AlCuO$_2$ in P4mm, #99 by LDA (remark: doubtful: it includes the strain energy of another functional's geometry) → formation energy from the elements -1.61 eV atom⁻¹
RuTaN$_2$ in P-6, #174 by LDA (remark: doubtful: it includes the strain energy of another functional's geometry) → formation energy from the elements -0.64 eV atom⁻¹
Cr2Se3 in R-3 by PBEsol → V/N 18.4 Å^3/atom; vs experiment: volume = 19.49 Å³/atom (diffraction)
TiZr$_3$O$_6$Se$_2$ in Pm, #6 by PBEsol (remark: doubtful: it includes the strain energy of another functional's geometry) → formation energy from the elements -2.74 eV atom⁻¹
wurtzite InAs in P6$_3$mc, #186, (0001)-plane biaxial strain: -1% by PBEsol (remark: without LO-TO splitting) → highest phonon wavenumber at q = 0 (without LO–TO splitting) 215 1/cm; vs experiment: InAs (P63mc): highest zone-centre phonon = 217.2 cm⁻¹ (nanostructure, 78 K, Raman scattering)
Au2CuSn3 in R-3c by PBEsol → length of lattice vector a 7.432 angstrom, unit-cell edge length c 15.98 angstrom, D$_{calc}$ 10.60 g cm⁻³, average nearest-neighbor distance 2.685 angstrom
NiPdSi in F-43m, #216 by r²SCAN → V/N 14.3 Å^3/atom
Re$_3$B in Cmcm, #63 by PBEsol → electronic density of states near the Fermi level (within about 0.2 eV) 0.569 states/eV per atom
NiFeMn in Imm2, #44, (001)-plane biaxial strain: -2.4% by PBEsol (remark: doubtful) → V/N 9.8 Å^3/atom
ordered W$_{0.5}$Mo$_{0.5}$Te$_2$, sheet, uniaxial ΔL/L$_0$ = +1.5% along the in-plane direction orthogonal to a shortest lattice vector by HSE06@PBE → calculated band-gap energy 1.62 eV
B2 FeCo, at a pressure of 3 GPa by PBEsol → V/N 10.9 Å^3/atom; vs experiment: FeCo (Pm-3m) at ambient pressure: volume = 11.66 Å³/atom (diffraction)
GaCuS$_2$ in R-3m, #166 by PBEsol → electronic density of states near the Fermi level (within about 0.2 eV) 0.378 states/eV per atom, average Fermi velocity 4.344 10⁵ m/s